DFT results

Crystal, Symmetry, lab value, Theory, Volume per atom [Å3/atom]
NaTlHPO3, C2, -, r2SCAN+rVV10, 14.9
Li19Nb3Rh2Te5, P4mm, -, DFT-r2SCAN, 20.7
Nb3B2, P4/mbm, -, DFT-r2SCAN, 12.7
CaCu2, Imma, -, rev-vdW-DF2, 18.3
NiSe6Br2, P-1, -, r2SCAN+rVV10, 26.0
Ru3OsSi4, Im-3m, -, DFT-r2SCAN, 12.4
Zn2AlSbN4, Pc, -, DFT-r2SCAN, 12.2
TmNi2In, Fm-3m, -, DFT-r2SCAN, 16.2
SrCdSnO4, P2/m, -, DFT-HSE06, 13.7
Fe4ZnB4, Immm, -, DFT-r2SCAN, 8.7
SrAs, P-62m, -, r2SCAN+rVV10, 30.5
Na4SnO3, Cc, -, r2SCAN+rVV10, 16.3
CaCu2O2, I41/amd, -, DFT-r2SCAN, 13.1
RuBe3, I4/mmm, -, DFT-r2SCAN, 9.4
palladium monogermanide (PdGe), P213, PdGe (Pnma): volume 15.75 Å³/atom (diffraction), DFT-r2SCAN, 15.7
SnCN2, Pna21, -, DFT-r2SCAN, 17.2
SrGa2Ge2, I4/mmm, -, r2SCAN+rVV10, 22.0
Li2NbN2, P63/mmc, -, DFT-r2SCAN, 9.3
MgZnTiO4, Imma, -, DFT-HSE06, 10.7
Na2ZnSiO4, Pc, volume 12.51 Å³/atom (diffraction), r2SCAN+rVV10, 12.3
SiHBr, Pmmn, -, r2SCAN+D4, 23.9
lead scandium antimonate (Pb2ScSbO6), P312, -, DFT-HSE06, 23.3
LuCoC2, P4/nmm, -, DFT-r2SCAN, 10.7
PdAlGe, F-43m, -, DFT-r2SCAN, 17.2
LiPtTe, F-43m, -, DFT-r2SCAN, 19.5
benitoite-type barium zirconium silicate, -, -, r2SCAN+rVV10, 14.2
TaMo, Cmmm, -, DFT-r2SCAN, 16.7
Lu3Ag2AuO6, C2/m, -, DFT-r2SCAN, 15.6
Na2BeI4, P21, -, r2SCAN+rVV10, 32.8
ScHO, R-3m, -, DFT-r2SCAN, 10.1
Ca2MgGaN3, Cm, -, DFT-r2SCAN, 14.3
cesium metavanadate (CsVO3), Pbcm, volume 19.11 Å³/atom (diffraction), r2SCAN+rVV10, 18.6